DFT (PBE) gives a (10-10) film of MgTe (about 7 Å thick, with S for the outermost Te) an E$_{vac}$ − E$_{VBM}$ of 5.4 eV.
PET-MAD-S 1.6 (machine-learned potential) gives a neutral Sb interstitial in Ga2AlBSb4 (space group R3m) (32-atom cell, from the pure elements) an E$_{form}$ of 3.1 eV.
DFT (PBEsol) gives a sheet of alpha-Bi$_2$Te$_3$ (1-layer-thick film) (remark: doubtful: it includes the strain energy of another functional's geometry) an E$_{form}$ of -0.2 eV atom⁻¹.
DFT (PBEsol) gives Sc substituting for Y in YPt5 (space group P6/mmm) (1 in 6) a density of states within about 0.4 eV of the Fermi energy of 0.664 states/eV per atom.
BLYP predicts that IrCu intermetallic (space group #166) has a density of states within about 0.2 eV of the Fermi energy of 1.168 states/eV per atom and a Fermi velocity averaged over the Fermi surface of 3.760 10⁵ m/s.
DFT (PBEsol) gives ZrNb$_2$ intermetallic (space group #227) a density of states within about 0.4 eV of the Fermi energy of 1.541 states/eV per atom.
DFT (PBE) gives La$_4$Mn$_2$FeCoSn$_4$ (space group #121) a density of states within about 0.4 eV of the Fermi energy of 1.132 states/eV per atom, an electron spin polarization in an energy window around E$_F$ of -29.30 % and a largest on-site spin moment of 3.468 μ_B.
DFT (r2SCAN) predicts that a Sc-on-Ta substitution in TiTaAl$_4$ intermetallic (space group #38) (substitution level 1/6) has a density of states within about 0.4 eV of the Fermi energy of 0.397 states/eV per atom.
PBE0 predicts that a Fe-on-Al substitution (site 2 of 4) in Al$_4$Se$_3$S (space group #156) (substitution level 1/16) has a calculated gap between the highest occupied and lowest unoccupied levels of 1.451 eV and a largest on-site spin moment of 3.242 μ_B.
PET-OMat-S (machine-learned potential) gives the (0001) face of TiGe (titanium germanide) (space group #194) (10.1 Å slab) a surface energy σ of 1.1 J m⁻².
DFT (PBEsol) gives a neutral missing C atom (next to 2 Hf and 4 Ti) in TiHfCN (space group #119) (32-atom supercell) a density of states within about 0.4 eV of the Fermi energy of 0.300 states/eV per atom.
hybrid DFT (HSE06) predicts that GeSi$_3$O$_8$ (space group #65) has a calculated width of the largest electronic gap close to E$_F$ of 6.116 eV and a calculated gap between the highest occupied and lowest unoccupied levels of 6.116 eV.
DFT (PBE) gives WNb2 (space group P-3m1) (under +1% of biaxial strain in the (0001) plane ({111} on the underlying cubic axes)) a unit-cell parameter a of 4.647 Å and a lattice parameter c of 2.790 Å.
As measured, undoped HgO (Pnma) has a band gap of 2.19 eV (powder, photoconductivity). HSE06@PBE predicts that P substituting for O in montroydite (HgO) (space group Pnma) (1 in 16) has a calculated width of the largest electronic gap close to E$_F$ of 1.078 eV, a calculated gap between the highest occupied and lowest unoccupied levels of 1.078 eV, a net spin magnetisation per cell of 1 μ_B and a largest on-site spin moment of 0.209 μ_B.
DFT-LDA predicts that a sheet of GaS (gallium sulfide) (space group #187) (1-layer-thick film) has an EA of 3.8 eV.
RPBE gives wolframite-type ScTaO4 (space group P2/c) a V/N of 12 Å3/atom.
PBE0 gives Ga$_2$Al$_2$AsSb$_3$ (space group #160) a calculated band gap of 1.7 eV.
r2SCAN+D3(BJ) predicts that a sheet of AgP$_2$SbSe$_6$ (space group #5) (2 layers thick) has a cleaving energy of 0.3 J m⁻².
DFT (r2SCAN) gives AlB$_2$P$_2$As (space group #8) (+3% biaxial strain in the (10-10) plane, indexed on the ordered cell) a density of states within about 0.4 eV of the Fermi energy of 0.244 states/eV per atom.
DFT (PBE) predicts that a (101) film of GeO$_2$ (roughly 7 Å in thickness, outermost O sites occupied by Se) has a calculated min. direct gap of 0.882 eV.
DFT (PBEsol) predicts that the (11-20) surface of In2AsSb (space group P3m1) (6.7 Å film) has an average nearest-neighbour interatomic distance of 2.669 Å, a film thickness measured between the outermost atomic centers of 5.154 Å and a minimum atomic pair distance r$_{min}$ of 2.601 Å.
PET-OMat-S+D3(BJ) (machine-learned potential) gives neutral H in an interstitial position in InGaO$_3$ (indium gallium oxide) (space group #148) (pure-element reservoirs, 40-atom supercell) an E$_{form}$ of 0.5 eV.
DFT (r2SCAN) predicts that N substituting for C in Be2C (space group Fm-3m) (1 in 8) has a unit-cell parameter a of 4.327 Å, an average of the 8 shortest interatomic distances from the doping site of 1.922 Å and a relative change in volume per atom of -0.065 %.
Measurements on Mg (P63/mmc) find a volume of 23.79 Å³/atom (diffraction). MEAM (force field) gives hcp Mg a V/N of 23 Å3/atom.